Simulation summary

Within DFT (PBE), IrCuAl<sub>2</sub> [P4/mmm, No. 123] is found to have a volume of 13.5 Å³ per atom.
Measurements on PtSe2 (P-3m1) find a volume of 20.18 Å³/atom (diffraction). Within r2SCAN+rVV10, 1T-PtSe<sub>2</sub> (remark: doubtful: it relaxed to a cell whose proportions differ from the given one's by over 8%) is found to have a volume of 21.1 Å³ per atom.
zinc-blende BeS was studied in PET-OMat-S+D3(BJ) (machine-learned potential), where its volume equals 14.0 Å³ per atom.
TiTaSi<sub>4</sub> [P2<sub>1</sub>/m, No. 11] ((001) in-plane biaxial strain of +0.5%) was studied in PET-OMAD-S (machine-learned potential), where its volume equals 14.3 Å³ per atom.
ordered Ge<sub>0.5</sub>Si<sub>0.5</sub>O<sub>2</sub> [P2, No. 3] was studied in DFT (PBEsol), where its volume equals 13.2 Å³ per atom.
SnMoTe4 [P3m1] was studied in rev-vdW-DF2, where its volume equals 28.3 Å³ per atom.
ordered Sn<sub>0.5</sub>GeSi<sub>1.5</sub>N<sub>4</sub> [Pm, No. 6] (P = 5 GPa) was studied in DFT (PBEsol), where its volume equals 11.6 Å³ per atom.
In the lab, BN (F-43m) shows a volume of 5.91 Å³/atom (diffraction). Within DFT (PBE), w-BN [P63mc] is found to have a volume of 6.0 Å³ per atom.